spinel Y2CdSe4: calculated and measured properties

### Lattice constant a
| source | value | notes |
|---|---|---|
| expt. | 11.65 Å | spinel |
| expt. | 11.66 Å | experimental value from ICSD |
| PBE | 11.8 Å | calculated |
| r2SCAN | 11.73 Å | calculated |
| PBEsol | 11.62 Å | calculated |